Within LDA, a nanosheet of PtTe (R3̄m) (3-layer slab) is found to have a workfunction of 4.7 eV.
A sheet of Sn2SSe3 (Cm) (1 layer) was studied in PBEsol+D3, where its computed energy gap equals 0.9 eV.
CLaLi₃S (P3m1) was studied in PBE, where its length of lattice vector a equals 3.946 Å, its c-axis length equals 6.638 Å, its theoretical density equals 3.780 g/cm³, its mean nearest-neighbor separation equals 2.376 Å and its average distance between S and its 7 nearest neighbours equals 2.530 Å.
Within PBEsol, the (111) face of Au (gold) (9.5 Å slab) is found to have a surface formation energy of 1.0 J/m^2. Experimentally, Au (Fm-3m) has a mean surface energy of 1.41 J/m² (at melting point, in vacuum, zero creep).
Niobium substituting for tungsten (site 1 of 2) in MoReS₈W₂ (Pmm2) (1/4 substitution) was studied in LDA, where its DOS near E_F (about ±0.4 eV) equals 0.133 states/eV per atom.
Within PBEsol, ordered ZnS₀.₅Se₀.₅ (R3m) is found to have a length of lattice vector a of 3.886 Å and a c-axis length of 19.06 Å.
Within LDA, the (100) surface of RbGaF4 (I-4m2) (14.8 Å film) is found to have an E_vac − E_CBM of 4.2 eV.
Within PET-OMat-S (machine-learned potential), indium substituting for cadmium in ordered CdTe₀.₅Se₀.₅ (P4̄m2) (1/16 substitution) is found to have a substitutional energy of 0.4 eV.
Within r2SCAN, YCu (Pm-3m) is found to have a bulk modulus K of 75 GPa. Experiment gives it a bulk modulus of 70.1 GPa (single crystal, from measured single-crystal elastic constants).
AsB₂In₂P₃ (Fmm2) was studied in PBE, where its mean atomic volume equals 19 Å3/atom.
Hf4Zr2AlGa (Pmm2) was studied in r2SCAN, where its average distance between Ga and its 12 nearest neighbours equals 3.073 Å.
BLiSe₂ (112̄0) (P3m1) (5.3 Å slab) was studied in LDA, where its surface formation energy equals 0.1 J/m^2.
Cobalt substituting for nickel in awaruite (FeNi₃) (1/24 substitution) was studied in PBE, where its length of lattice vector a equals 3.540 Å, its doped-site bond distance d_avg, averaged over the 12 nearest neighbours equals 2.500 Å and its per-atom volume change ΔV/V_0 equals -0.077 %.
Within HSE06@PBE, a nanosheet of Pt₂S₆Sn (C2/m) (1 monolayer) is found to have a computed minimum direct band gap of 2.649 eV.
Within RPBE, gold substituting for cadmium (site 4 of 4) in ordered CdS₀.₇₅Se₀.₂₅ (P3m1) (with 6.25% gold) (remark: doubtful) is found to have a net spin magnetic moment per cell of 0.450 μ_B and a largest local magnetic moment (spin contribution) of 0.118 μ_B.
Nb substituting for Hf in HfZrSe4 (P-3m1) (under +1.5% of biaxial strain in the (0001) plane, 1 in 4) was studied in PBE (remark: doubtful), where its net spin magnetic moment per cell equals 0.000 μ_B and its largest local magnetic moment (spin contribution) equals 0.000 μ_B.
Within PBE, ordered SrHf₀.₅Zr₀.₅O₃ (I4/m) (remark: doubtful) is found to have an orientationally averaged effective hole mass (harmonic average) of 2.599 m_0.
orthorhombic magnesium germanium nitride (100) (Pna2₁) (5.5 Å slab) was studied in PBEsol, where its E_vac − E_CBM equals 3.4 eV.
A nanosheet of Bi₆SSe₂Te₆ was studied in HSE06, where its VBM depth below vacuum equals 6.0 eV.
Within PET-OMat-S (machine-learned potential), FeMoSi₂ (001) (P2₁) (14.0 Å slab) is found to have a surface formation energy of 2.4 J/m^2.
oP10-iron tetraboride (010) (10.5 Å slab) was studied in SCAN (remark: doubtful), where its workfunction equals 5.8 eV.
Within PBE, GeSiW (I4mm) is found to have a DOS near E_F (about ±0.2 eV) of 0.177 states/eV per atom and a ⟨v_F⟩ of 4.772 10⁵ m/s.
Within PBEsol+U, a neutral oxygen monovacancy (next to 2 Zr) in ordered BaZr₀.₅Ti₀.₅O₃ (Cm) (simulation box of 30 atoms) (remark: doubtful: the moment doesn't fit the electron count, so bands are partly filled on this k-mesh) is found to have a net spin magnetic moment per cell of 1.674 μ_B and a largest local magnetic moment (spin contribution) of 0.292 μ_B.
Cd4Mg3ZnTe8 (I-4m2) was studied in PET-OMAD-S+D3(BJ) (machine-learned potential), where its modulus of rigidity (Hill average) equals 12.31 GPa, its Young's modulus (Voigt–Reuss–Hill average) equals 33.71 GPa, its maximum phonon frequency at Γ (simulation cell) equals 276.0 cm⁻¹, its mixing energy relative to CdZnTe₂ and CdMgTe₂ in the P4̄m2 structure equals 3.407 meV atom⁻¹, its ν_H equals 0.369 and its longitudinal sound velocity v_l (polycrystalline) equals 3.358 km/s.
Within PBEsol, C₃TaW₂ (112̄0) (P6̄m2) (8.8 Å slab) is found to have a mean nearest-neighbor separation of 2.117 Å, an extent of the slab's atomic coordinates along the surface normal of 7.317 Å and a minimum nearest-neighbour distance of 2.015 Å.
Within PBEsol, the (001) surface of B20 NiSi (P213) (8.9 Å film) is found to have a mean nearest-neighbor separation of 2.309 Å, an extent of the slab's atomic coordinates along the surface normal of 7.637 Å and a minimum nearest-neighbour distance of 2.255 Å.
Within PET-OMAD-S (machine-learned potential), antimony substituting for silicon (site 2 of 2) in ordered Ge₀.₈₇₅Si₀.₁₂₅ (P3m1) (1/6 substitution) is found to have a substitutional energy of 0.6 eV.
Within PET-OMat-S (machine-learned potential), W2TaMo (Ama2) is found to have a bulk modulus K of 246 GPa.
The (010) face of InSe (indium(II) selenide) (Pnnm) (5.6 Å slab) was studied in PBE, where its computed energy gap equals 0.0 eV. Experiment gives bulk InSe (phase not stated) a band gap of 1.32 eV (0 K).
Within PET-MAD-S 1.6 (machine-learned potential), a neutral hafnium interstitial in ordered Zr₀.₅Hf₀.₅TaN (P4mm) (vs. pure elements, 24 atoms/cell) is found to have a formation energy of 4.8 eV.
A neutral Al vacancy (next to 2 Al, 4 Cu and 6 Ta) in TaCuAl (Amm2) (36-atom cell, from the pure elements) was studied in PBEsol, where its formation energy equals 3.2 eV.
Within PBEsol, hafnium substituting for tantalum in AsSiTa (P4/nmm) (1/8 substitution) is found to have a substitutional energy of -0.6 eV.